Calculated properties

PBEsol run on ordered Sn3Te0.5Se0.5 (Pmm2), -1.6% (010) biaxial strain (remark: doubtful) finished: mean density of states in a window of roughly ±0.4 eV centred on E_F = 0.402 states/eV per atom, E_strained − E_unstrained = 6.762 meV atom⁻¹
LDA run on HfPd2In (P4/mmm), -1.5% uniaxial deformation along [100] finished: mean atomic volume = 17 A^3/atom
PBEsol run on Rh4CuAl5 (P4/mmm), +1.2% (001) biaxial strain finished: mean atomic volume = 13 A^3/atom
PBEsol run on Ta (Im-3m) finished: mean atomic volume = 18 A^3/atom [experiment: volume = 18.01 Å³/atom (diffraction)]
WC run on CdZn2SeTe2 (P3m1) (remark: doubtful: the gap is so narrow that the bands may be crossed or inverted) finished: calculated smallest direct gap = 0.070 eV
PBEsol run on CePt4In (F-43m) finished: mean atomic volume = 18 A^3/atom
HSE06+D3(BJ) run on C10H12P2 (P-1) finished: calculated energy gap = 3.4 eV
MACE-MPA-0 (machine-learned potential) run on Zr2ScN (P63/mmc) finished: heat of formation = -0.9 eV atom⁻¹
PET-OMat-S (machine-learned potential) run on YNiGeSi (Cmcm) finished: G_Hill = 53.73 GPa, E_VRH = 138.2 GPa, ν_VRH = 0.286, longitudinal sound velocity v_l (polycrystalline) = 5.439 km s⁻¹, polycrystalline shear wave velocity = 2.976 km s⁻¹, θ_D from elastic constants = 384.3 K
HSE06 run on Cu2HfSe3 (C2/m) finished: lattice parameter along the a axis = 19.17 Å, b lattice parameter = 3.861 Å, lattice constant c = 6.868 Å, theoretical density = 7.124 g cm⁻³, mean nearest-neighbour distance = 2.440 Å, lattice parameter β (conventional cell) = 95.67 °
HSE06 run on V4MoGe3 (I4/mcm) finished: calculated energy gap = 0.0 eV
PBEsol run on Pu2Rh2In (P4/mbm), shear strain of +1.5% between the [110] and [001] directions finished: net spin moment = 2.0 Bohr magnetons per atom